Simulation summary

When a (001) film of Hg2 Mg1 (thickness ≈ 14 Å, indices referred to the ordered cell, Pb substituted for the outermost Hg) is calculated with vdW-DF-C09, the workfunction is 3.57 eV. When a (10-11)-oriented Cu3 Pd2 surface in R-3m (slab thickness = 9.3 Å) is calculated with PBE, the workfunction is 4.72 eV. We ran PBEsol on a lead-on-indium substitution in a sheet of In1 Te1 (12.5% Pb-doped) (remark: doubtful: the k-mesh, or the interpolation on it, may be too coarse) and found that its workfunction is 4.27 eV. When the (11-20) surface of δ-WN in P-6m2 (5.7 Å film) is calculated with WC, the workfunction is 4.56 eV. When WN (phase not stated) is measured, the work function is 5 eV. When a (111)-oriented L12-ordered CoPd3 surface (slab thickness = 8.9 Å) is calculated with PBE, the workfunction is 4.98 eV. We ran rSCAN on a (110) film of Nb1 Rh1 (~8 Å thick, outermost Rh replaced by Ir) and found that its workfunction is 4.63 eV. When a (100)-oriented Bi1 Fe1 Ga1 Mn1 surface in Pmn2_1 (slab thickness = 8.2 Å) is calculated with PBEsol, the workfunction is 4.31 eV. When a (010)-oriented Mo1 Ta1 W1 surface in Fmm2 (slab thickness = 9.2 Å) is calculated with PBE, the workfunction is 4.65 eV. When a (110)-oriented Fe1 Ru1 surface in P4/mmm (slab thickness = 3.6 Å) is calculated with PBEsol (remark: doubtful), the workfunction is 4.94 eV. We ran r²SCAN on a sheet of graphite (C) in P6_3/mmc (thickness 1 layer) and found that its workfunction is 4.27 eV. Experimentally, C (graphene, P63/mmc) has a work function of 4.34 eV (monolayer, film). When a (001)-oriented Hf1 Pt1 Si1 surface in Pnma (slab thickness = 18.7 Å) is calculated with vdW-DF2, the workfunction is 4.06 eV. When a (10-10)-oriented Mg2 Pt1 Si1 surface in P6_3/mmc (slab thickness = 7.4 Å) is calculated with LDA, the workfunction is 3.47 eV. We ran LDA on a (110)-oriented Li1 Pt1 Sc2 surface in Fm-3m (slab thickness = 9.2 Å) and found that its workfunction is 3.89 eV. When the (110) surface of WAs in I41md (7.1 Å film) is calculated with AM05, the workfunction is 4.33 eV. When a (10-11)-oriented Co1 Fe4 surface in R-3m (slab thickness = 6.2 Å) is calculated with PBEsol (remark: doubtful), the workfunction is 4.80 eV. We ran PBEsol on a (11-20)-oriented C4 Nb3 Ta1 surface in R-3m (slab thickness = 6.3 Å) and found that its workfunction is 4.13 eV. We ran PBE on a (110)-oriented Mn1 Ni2 Si1 surface in Fm-3m (slab thickness = 8.1 Å) and found that its workfunction is 4.59 eV. When the (110) surface of B2 AuZn in Pm-3m (11.2 Å film) is calculated with r²SCAN, the workfunction is 4.89 eV. When the (111) surface of Co in Fm-3m (18.3 Å film) is calculated with RPBE, the workfunction is 4.84 eV. When Co (fcc, Fm-3m) is measured, the work function is 5 eV. We ran PBE+D3(BJ) on a (100)-oriented Ag3 Sb1 surface in Pmmn (slab thickness = 7.2 Å) and found that its workfunction is 4.52 eV. We ran LDA on a (11-20)-oriented Co1 Mn1 surface in P-6m2 (slab thickness = 7.3 Å) (remark: doubtful) and found that its workfunction is 4.10 eV. When the (11-20) surface of Mo3CrN4 in P-6m2 (7.0 Å film) is calculated with PBEsol (remark: doubtful), the workfunction is 4.32 eV. When the (100) surface of LiAuO in I4/mmm (4.6 Å film) is calculated with PBE, the workfunction is 5.33 eV. We ran LDA on a (001)-oriented cubic TiS2 surface (slab thickness = 12.0 Å) and found that its workfunction is 6.06 eV. When a (110)-oriented Ge2 Si2 V1 W1 surface in P4/mmm (slab thickness = 9.1 Å) is calculated with r²SCAN, the workfunction is 4.22 eV. When a (010)-oriented In1 Lu1 Ni2 Y1 surface in Amm2 (slab thickness = 5.7 Å) is calculated with PBEsol, the workfunction is 3.71 eV. We ran r²SCAN on a (100)-oriented epsilon-Cu3Sn surface in Pmmn (slab thickness = 8.5 Å) and found that its workfunction is 4.68 eV. When a (11-20)-oriented Pb1 Th1 surface in R-3m (slab thickness = 3.5 Å) is calculated with r2SCAN+SOC, the workfunction is 3.30 eV. We ran LDA on a (001)-oriented Mo2 Si6 W1 surface in C222 (slab thickness = 6.5 Å) and found that its workfunction is 4.48 eV. When a sheet of Mo1 Se1 Te1 in Pnma (N = 3 layers) is calculated with PBE+D3(BJ), the workfunction is 4.56 eV. We ran PBE on a (010)-oriented Ge2 Mo1 Ti1 surface in P-6m2 (slab thickness = 9.1 Å) and found that its workfunction is 3.97 eV. We ran PBE on a (100)-oriented Ni1 Ru1 Si2 Zr1 surface in I-4m2 (slab thickness = 3.8 Å) and found that its workfunction is 4.38 eV.